A sheet of GeC (+1.6% uniaxial strain along a shortest lattice vector) was studied in PBE+D3, where its electron affinity equals 2.48 eV. trivanadium tetrasulfide (C2/m) (spin-paired calculation) was studied in r²SCAN+rVV10, where its N(E) within ~0.4 eV of E_F equals 0.783 states/eV per atom. Within GGA-PBEsol, Li2SrTaNbO7 (Cmcm) is found to have a mass per unit volume of 5.745 g/cc, a mean distance to the closest neighbouring atom of 2.026 angstrom, a unit-cell edge length a of 5.583 angstrom, a b lattice parameter of 18.08 angstrom and a cell parameter along the c axis of 5.582 angstrom. CdZn2S3 (P3m1) (uniaxial [1-100] strain of -2.4%) was studied in GGA-PBE, where its directional harmonic mean hole mass ⟨1/m_h*⟩⁻¹ equals 0.487 m0, its strain energy E_s equals 2.978 meV per atom and its tension-positive uniaxial stress equals -1.686 GPa. PtPdGeSi (Pm) (-3% strain along [100], no Poisson relaxation) was studied in GGA-PBEsol, where its mean distance to the closest neighbouring atom equals 2.436 angstrom, its shortest Si nearest-neighbour distance equals 2.390 angstrom and its longest Si–neighbour distance in the first coordination sphere equals 2.837 angstrom. PbSnO2 (R3m) (+3% biaxial strain parallel to (0001), zero out-of-plane strain) was studied in HSE06@PBE, where its calculated direct gap E_g,dir equals 1.873 eV. Hf3Fe4Ge4 (Immm) was studied in GGA-PBE, where its volume per atom equals 15.2 Å³ per atom. Within LAK, ordered Mg0.2Hg0.2Zn0.6Se (R3m) (remark: doubtful: it includes the strain energy of another functional's geometry) is found to have a formation energy per atom of -0.82 eV/atom. ordered Zr0.5Ti0.5Si0.5Ge0.5 (Pmmm) was studied in GGA-PBE, where its formation energy per atom equals -0.51 eV/atom. Within PET-OMat-S (machine-learned potential), cubic BTO (Pm-3m) is found to have a polycrystalline longitudinal sound velocity of 7.123 km s⁻¹, a shear sound speed (polycrystalline) of 4.203 km s⁻¹ and a θ_D^el of 587.8 K. As measured, BaTiO3 (P4mm) has a longitudinal speed of sound of 5.3 km/s (piezoelectric transducer material) and a transverse speed of sound of 3160 m/s, or 3.16 km/s (298 K, poled ceramic, constant D). Li2Pt7Pd7 (Cm) (under biaxial strain of +0.8% in the (010) plane) was studied in GGA-PBE, where its longest Li–neighbour distance in the first coordination sphere equals 2.827 angstrom and its strain component in the direction normal to (010) equals -0.633 %. Cu3Sn (Pm-3m) was studied in PBEsol+SOC, where its N(E) within ~0.2 eV of E_F equals 0.278 states/eV per atom and its mean Fermi velocity ⟨v_F⟩ equals 10.80 10⁵ m/s. Within PBE+D3(BJ), ordered W0.5Mo0.5S1.5Se0.5 (P3m1) (+2% biaxial strain parallel to (0001), zero out-of-plane strain) is found to have a m_e* of 0.43 m0. TaVSe5 (I4mm) (P = 4 GPa) was studied in GGA-PBEsol, where its unit-cell edge length a equals 6.597 angstrom, its cell parameter along the c axis equals 10.53 angstrom, its mass per unit volume equals 4.541 g/cc, its mean distance to the closest neighbouring atom equals 2.277 angstrom and its average Se-site bond length (2 nearest neighbors) equals 2.341 angstrom. AlB3P4 (C2/m) was studied in rVV10, where its N(E) within ~0.4 eV of E_F equals 0.088 states/eV per atom. Within GGA-PBEsol, Cu3In5 (Pm) is found to have a calculated electronic band gap of 0.00 eV. Within PET-OMat-S (machine-learned potential), Hf4CSb4 (I4/mmm) is found to have an elastic tensor component C11 of 82.14 GPa, an elastic tensor component C12 of 47.12 GPa, an elastic tensor component C13 of 52.04 GPa, an elastic tensor component C33 of 114.8 GPa and an elastic tensor component C44 of -6.37 GPa. Within revPBE, CoPd3GeSi3 (Pm) (remark: doubtful: it includes the strain energy of another functional's geometry) is found to have a formation energy per atom of -0.45 eV/atom. Zr3VS8 (P2/m) was studied in PBE+D3(BJ), where its mass per unit volume equals 3.952 g/cc, its mean distance to the closest neighbouring atom equals 2.487 angstrom, its unit-cell edge length a equals 6.129 angstrom, its b lattice parameter equals 3.538 angstrom, its cell parameter along the c axis equals 11.26 angstrom and its cell angle beta (conventional cell) equals 90.16 °. Within GGA-PBEsol, ordered AlAs0.75Sb0.25 (Cm) (under biaxial strain of +3% in the (010) plane) (remark: without LO-TO splitting) is found to have a highest phonon wavenumber at q = 0 (without LO–TO splitting) of 340 cm^-1. Ba3Cd3SiGe2 (R32) was studied in PBE+D3, where its calculated electronic band gap equals 0.00 eV. Within CHGNet 0.3.0 (machine-learned potential), ordered Mg0.5Cd0.5 (P3m1) (under biaxial strain of +1.5% in the (0001) plane) is found to have a volume per atom of 22.6 Å³ per atom. Measurements on unstrained Mg0.5Cd0.5 (Pmma) find a volume of 21.31 Å³/atom (diffraction). Within GGA-PBEsol, Ca3NF3 (Pm-3m) (remark: without LO-TO splitting) is found to have a highest phonon wavenumber at q = 0 (without LO–TO splitting) of 366 cm^-1. Within MACE-MPA-0 (machine-learned potential), ordered Ga0.5Al0.5Sb (P3m1) is found to have an arithmetic mean of the Voigt and Reuss shear moduli of 25.70 GPa, a Young's modulus (Voigt–Reuss–Hill average) of 66.03 GPa, an elastic tensor component C11 of 87.13 GPa, an elastic tensor component C12 of 38.02 GPa, an elastic tensor component C13 of 27.47 GPa and an elastic tensor component C33 of 99.04 GPa.